Pb4MgS3Se2 (I4mm) by PET-MAD-S 1.6 (machine-learned potential) → mean atomic volume 26.4 A^3/atom
Na2CdI4 (I-42m, tetragonal) by r2SCAN → lowest zone-center optical phonon frequency (negative if imaginary) 20.86 cm^-1
LaScSe2 (R-3m, rhombohedral), lattice fixed to that of YScSe2 by r2SCAN → phonon-limited in-plane resistivity ρ_ab at room temperature 22.60 uOhm cm, ρ_ph(300 K) along c 20.19 uOhm cm, λ 0.452, mean free path of electrons at room temperature 5.646 nm
Cd2ZnS2Te (P3m1, trigonal) by r2SCAN → mean atomic volume 26.4 A^3/atom
silver aluminium sulfide (P-4m2, tetragonal), P = 1 GPa by HSE06 → mean atomic volume 21.0 A^3/atom [lab value: AgAlS2 (P3m1) at ambient pressure: volume 18.14 Å³/atom (diffraction)]
GaAlAs2 (R-3m) by PBEsol (remark: without LO-TO splitting) → highest phonon wavenumber at q = 0 (without LO–TO splitting) 233 cm^-1
Li3NbSeTe3 (R3m) by r2SCAN → E_f -0.79 eV/atom
ordered Ag2Sn0.5Ge0.5 (P1, triclinic) by r2SCAN → mean atomic volume 18.7 A^3/atom
Pt6CuSb (Fm-3m, cubic) by SG4 → E_f -0.17 eV/atom
Mg2NiCu3 (R-3m, rhombohedral) by PBEsol → C33 200.7 GPa, C44 49.59 GPa, ν_VRH 0.296, speed of sound (longitudinal, polycrystalline) 5.522 km/s, v_t (polycrystal) 2.974 km/s, Debye temperature from elastic constants 414.2 K
HfPtSi (F-43m, cubic) by rSCAN (remark: doubtful: it includes the strain energy of another functional's geometry) → total-energy difference E − E_Pnma 56.22 meV atom⁻¹
MgZnPt2O6 (R3) by vdW-DF3-opt1 → mean atomic volume 10.6 A^3/atom
titanium monoselenide (P63/mmc, hexagonal) by LDA → DOS near E_F (about ±0.2 eV) 0.593 states/eV per atom, average electron speed at the Fermi level 2.459 10⁵ m/s
BaAg2GeSSe3 (P1, triclinic), uniaxially strained by -1% along [100] by HSE06 → length of lattice vector a 6.431 angstrom, unit cell dimension b 6.575 angstrom, c lattice constant 6.556 angstrom, theoretical density 5.461 g/cm^3, average nearest-neighbor distance 2.495 angstrom, shortest S nearest-neighbour distance 2.217 angstrom
Y2CoRu3P4 (C222, orthorhombic), (001) biaxial strain, ε = +2% by PBEsol → mean atomic volume 15.2 A^3/atom
Zn4AsPN6 (Cm, monoclinic), (010) biaxial strain, ε = +1% by PBEsol+D3(BJ) → computed smallest direct gap 2.432 eV
V6CN2 (P-31m), on the lattice of Ta6CN2 by WC → DOS near E_F (about ±0.2 eV) 0.794 states/eV per atom
CsGaAsH (P3m1, trigonal) by PBEsol (remark: doubtful: two programs disagree under PBEsol) → ε_∞ (isotropic average) 8.612, n_avg (long-wavelength limit, mean over directions) 2.935
K2CoF2Br2 (C2/m, monoclinic), (001) biaxial strain, ε = -1% by r2SCAN+rVV10 → magnetic moment per atom 0.43 μ_B/atom
BaSrAu2Ga2Sn4 (Amm2, orthorhombic) by rMS-RPBEl (remark: doubtful: it includes the strain energy of another functional's geometry) → E_f -0.58 eV/atom
ZrPt2O6 (P-31m) by SCAN → E_f -1.73 eV/atom
Ta2V2WMn (P4mm, tetragonal) by r2SCAN+rVV10 → DOS near E_F (about ±0.2 eV) 0.750 states/eV per atom
CrTiAs2 (P-3m1, trigonal) by HSE06 → E_f -0.73 eV/atom
Al2ZnGeO6 (R3, rhombohedral), lattice fixed to that of Sc2ZnGeO6 by HISS+SOC → lowest zone-center optical phonon frequency (negative if imaginary) 59.11 cm^-1